Q: What does DSH+SOC give for tetragonal CsAgCl2?
A: The calculated direct band gap is 6.075 eV.

Q: What does HSE06 give for In2SbGaAlAs5 (Cm, monoclinic) (uniaxial ε_[001] = +4.5%, ε_⊥ = 0)?
A: The calculated direct band gap is 1.081 eV.

Task: estimate the TM result for K2MgZnSTe2 (Cm, monoclinic).
Answer: calculated direct band gap 2.290 eV

Q: What does r2SCAN give for silicon carbide (SiC) (P3m1, trigonal) (+1.5% biaxial strain parallel to (11-20))?
A: The calculated direct band gap is 3.187 eV.
Experiment gives unstrained SiC (cubic, F-43m) a smallest direct gap of 6.0 eV (300 K).

Q: What does M11 give for aluminum thiophosphate (AlPS4) (I-4, tetragonal) (-2% biaxial strain parallel to (001))?
A: The calculated direct band gap is 8.510 eV.

Q: What does evGW@r²SCAN give for Pd2Cl5F3 (Cm, monoclinic)?
A: The calculated direct band gap is 2.092 eV.

Task: estimate the HSE06 result for NaMgP (R-3m, rhombohedral).
Answer: calculated direct band gap 2.416 eV

Task: estimate the HSE06 result for PbCdSnSe3 (P3m1, trigonal) (lattice parameters set to PbCdSnS3 values) (remark: doubtful).
Answer: calculated direct band gap 0.428 eV

Task: estimate the BLYP result for silver orthoarsenate (Ag3AsO4) (R3c, rhombohedral) (lattice parameters set to Ag3PO4 values).
Answer: calculated direct band gap 0.340 eV
In the lab, unstrained Ag3AsO4 (P-43n) shows a band gap of 1.55 eV (powder, diffuse reflectance).

Task: estimate the LDA (VWN) result for RbSnSb (R3m, rhombohedral).
Answer: calculated direct band gap 0.353 eV

Task: estimate the evGW0@r²SCAN result for aluminium niobate (AlNbO4) (P2/c, monoclinic).
Answer: calculated direct band gap 5.397 eV

Task: estimate the GW (G₀W₀@HSE06) result for SnGeO4 (Cmmm, orthorhombic) (+3% (001) biaxial strain, out-of-plane dimension fixed).
Answer: calculated direct band gap 2.939 eV